Computed values

DFT-r2SCAN gives SrAuGe2 in Cmcm ((001) biaxial strain, ε = +2%) a volume of 23.3 Å³ per atom.
DFT-HSE06 gives BaSrHfS4 in P21/m a volume of 29.3 Å³ per atom.
DFT-HSE06 predicts that BaLa5S8 in I-4 has a volume of 24.4 Å³ per atom.
DFT-PBEsol predicts that Co4PtPd4 in I4/mmm has a volume of 12.9 Å³ per atom.
DFT-PBEsol predicts that CsSnSb in P63mc has a volume of 40.2 Å³ per atom.
DFT-r2SCAN predicts that Ca2Cu3AlGe4 in P-4m2 has a volume of 17.6 Å³ per atom.
r2SCAN+D3(BJ) predicts that C5H13N3O3 in P-1 has a volume of 8.7 Å³ per atom. Measurements on it find a volume of 9.02 Å³/atom (120 K, diffraction).
vdW-DF-C09 gives ordered CaSrSi0.5Ge0.5 in P-4m2 a volume of 32.8 Å³ per atom.
optB88-vdW predicts that IrGa in R-3m has a volume of 14.8 Å³ per atom. Experimentally, IrGa (Pm-3m) has a volume of 13.55 Å³/atom (diffraction).
r2SCAN+rVV10 gives ordered Cs0.5Rb0.5BrCl2 in R-3m a volume of 30.6 Å³ per atom.
rev-vdW-DF2 gives MoSe3 in Pnma a volume of 25.8 Å³ per atom.
GAM predicts that Ba2Cu2Cd2O5 in C2/m has a volume of 16.8 Å³ per atom.
PET-OMat-S (machine-learned potential) gives HfFe4Ag in F-43m a volume of 13.7 Å³ per atom.
DFT-r2SCAN predicts that Ti2W2CoPt3Si8 in C2/m (under an applied pressure of 16 GPa) has a volume of 12.7 Å³ per atom.
MACE-MPA-0 (machine-learned potential) gives Ag7AuGa2Sb in Cm a volume of 18.5 Å³ per atom.
rev-vdW-DF2 predicts that Sn3HfS3Se5 in P3m1 has a volume of 24.8 Å³ per atom.